Simulation summary

[DFT (r2SCAN)] MnNb8 (I4/mmm, no. 139): bulk modulus = 184 GPa
[DFT (LDA)] InAu2Sb (P4/mmm), -0.5% uniaxial strain along [100]: calculated band gap = 0.00 eV
[evGW@r2SCAN] AlScAg2S2Te2 (C2, no. 5): calculated smallest direct gap = 2.785 eV
[DFT (LDA)] MgGeO3 (P4mm, no. 99), in the MgTiO3 lattice: hole mass (harmonic mean over directions) = 1.588 m_e
[GAM] Pb5C2Ge3 (R3m, no. 160): density of states within about 0.2 eV of the Fermi level = 0.233 states/eV per atom
[revTPSS] Al3Ga3N4P2 (P3m1, no. 156), -4.5% strain applied along the [11-20] axis: density of states within about 0.4 eV of the Fermi level = 0.096 states/eV per atom
[SevenNet-0 (machine-learned potential)] SnIn3Ag2Zr2 (Fmmm, no. 69): formation energy = -0.22 eV/atom
[DFT (LDA)] Ge2N2O (Imm2, no. 44), +2% biaxial strain parallel to (100), zero out-of-plane strain: mean electron effective mass = 0.35 m_e
[r2SCAN+D4] demicheleite-(Br) (BiSBr) (Pnma): volume = 27.7 Å³/atom; vs experiment: volume = 26.00 Å³/atom (diffraction)
[DFT (r2SCAN)] Sn2Ni3Co3 (R3m, no. 160): density of states within about 0.2 eV of the Fermi level = 0.764 states/eV per atom, spin polarisation near the Fermi level = -47.46 %, largest spin moment on one atom = 2.038 μB
[DFT (r2SCAN)] Ni2Hf3Si3Ge (Cm, no. 8): calculated band gap = 0.00 eV
[BEEF-vdW] Ta3Zr (Fm-3m, no. 225): density of states within about 0.2 eV of the Fermi level = 1.611 states/eV per atom, mean Fermi velocity = 4.506 10⁵ m/s
[SevenNet-0 (machine-learned potential)] Al4NiCoRu2 (I-4m2, no. 119): shear modulus (Hill average) = 44.27 GPa, Young's modulus (Hill average) = 122.5 GPa, highest zone-centre vibration of the computed cell = 349.9 cm⁻¹, energy relative to the P4/mmm order with 100% unlike pairs = -1.057 meV/atom, Poisson's ratio (Hill average) = 0.383, longitudinal speed of sound in a polycrystal = 5.812 km/s
[PBEsol+SOC] LiHoO2 (R-3m): largest spin moment on one atom = 3.719 μB, largest orbital moment on one atom, in size = 3.119 μB
[DFT (r2SCAN)] NbZrCAs (P-3m1, no. 164), 10% unlike-species pairs, P-3m1 ordering: density of states within about 0.4 eV of the Fermi level = 0.209 states/eV per atom
[DFT (LDA)] Re8V (I4/mmm, no. 139): formation energy = 0.17 eV/atom
[DFT-PBEsol] Ni4PtPdMn4 (P4/m, no. 83): formation energy = -0.07 eV/atom
[rev-vdW-DF2] GaAs5Se6Te3 (P3m1, no. 156), (0001) plane strained biaxially by -3%: energy relative to the unstrained cell = 14.36 meV/atom, mean in-plane stress, positive in tension = -3.193 GPa
[hybrid DFT (HSE06)] GaRhZr (P-6m2, no. 187): volume = 16.8 Å³/atom
[PET-OMat-S (machine-learned potential)] Ba3LaAg4 (P4/mmm): volume = 33.3 Å³/atom
[MACE-MPA-0 (machine-learned potential)] Zn2CuRu (Fm-3m, no. 225): volume = 13.3 Å³/atom
[evGW0@r2SCAN] Bi3SbSe2Te4 (Pm, no. 6): calculated smallest direct gap = 0.544 eV
[rSCAN] Pt9MnTa2 (P4/mmm, no. 123), in the Zr2MnPt9 lattice: net magnetic moment = 0.41 μB/atom
[optB88-vdW] Co2NbZr2 (Immm, no. 71): formation energy = -0.30 eV/atom